According to MACE-MPA-0 (a learned potential that was trained on PBE), at its own relaxed structure and not DFT's, pyrite-type manganese ditelluride (space group #205) has a volume of 25.0 Å3/atom. In experiments on MnTe2 (Pa-3), the volume is 27.89 Å³/atom (diffraction).
At the B3LYP level, tetragonal BiOBr (space group P4/nmm) (on the r2SCAN+rVV10 structure) (remark: it relaxed far from the starting structure) shows a theoretical energy band gap of 3.49 eV. Experimentally, it has an optical gap of 2.72 eV (powder, Kubelka-Munk plot, indirect (exponent 1/2), UV-vis diffuse reflectance).
At the MS2 level, Mn3Si (space group Fm-3m) shows a lattice constant a of 5.577 Å. Experiment gives it a = 5.722 Å (BiF3 type, superstructure cell).
According to optB86b-vdW, hexagonal tungsten carbide (space group #187) has a C33 of 959 GPa, a C44 of 309 GPa and a C66 of 237 GPa. When it is measured, the C33 is 972 GPa (single crystal) and the C44 is 328 GPa (single crystal).
At the vdW-DF3-opt2 level, Ca3Al2Si3O12 garnet shows a theoretical energy band gap of 5.14 eV.
At the r²SCAN level, Heusler Pd2HfAl shows a vL of 4.32 km/s, a shear sound velocity of 1.45 km/s and a Debye temperature TD of 194 K. In experiments on it, the Debye temperature is 182 K (polycrystal, calorimetric, T³ term of the low-temperature heat capacity).
According to r2SCANh, orthorhombic strontium bismuth niobate has a volume of 13.8 Å3/atom. In experiments on it, the volume is 13.53 Å³/atom (diffraction).
At the HSE06 level, orpiment (arsenic trisulfide) shows a volume of 28.9 Å3/atom. Experimentally, it has a volume of 23.38 Å³/atom (diffraction).
According to PBE, Ba3Cr2O8 (space group R-3m) has a total magnetic moment per atom of 0.15 μB/atom.
According to r2SCAN0, orthorhombic potassium thioantimonate (remark: the highest polar mode's) has a zone-center transverse-optic mode frequency ωTO of 394 cm⁻¹.
According to BLYP, srebrodolskite (dicalcium ferrite) has a m_spin(Fe) of 3.50 μ_B. Measurements on it find an ordered moment of 4.5 μB (for Fe, 4.2 K).
According to B3LYP, CsSbSe2 (space group #14) (structure from r2SCAN with the rVV10 vdW correction) has a theoretical min. direct gap of 2.57 eV.